Simulation summary

SnRh$_{10}$Ge$_{5}$ (Pm), -3% (001) biaxial strain | r²SCAN | unit-cell parameter a: 5.370 Å | unit-cell edge length b: 3.874 Å | c: 10.90 Å | density: 11.07 g/cc | nearest-neighbor distance averaged over all atoms: 2.452 Å | minimum first-shell distance around Sn: 2.565 Å
Au$_{5}$Cr$_{3}$ (Cmmm) | r²SCAN (remark: not the ground state) | unit-cell parameter a: 7.452 Å | unit-cell edge length b: 8.485 Å | c: 4.329 Å | density: 13.84 g/cc | nearest-neighbor distance averaged over all atoms: 2.788 Å
Cd$_{5}$S$_{4}$Se (R3m), +0.5% (0001) biaxial strain | r²SCAN | unit-cell parameter a: 4.215 Å | c: 51.19 Å | density: 4.865 g/cc | nearest-neighbor distance averaged over all atoms: 2.559 Å | minimum first-shell distance around S: 2.545 Å | maximum first-shell bond length around sulfur: 2.564 Å
R-phase TiNi (P-3), +2% (0001) biaxial strain | r²SCAN | unit-cell parameter a: 7.357 Å | c: 5.184 Å | density: 6.553 g/cc | nearest-neighbor distance averaged over all atoms: 2.483 Å | minimum first-shell distance around Ni: 2.404 Å | maximum first-shell bond length around nickel: 3.054 Å [observed: unstrained TiNi (high-temperature phase, Pm-3m): density 6.45 g/cm³ (Nitinol, near-equiatomic); unstrained TiNi (P-3): a = 7.341, c = 5.27 Å (diffraction)]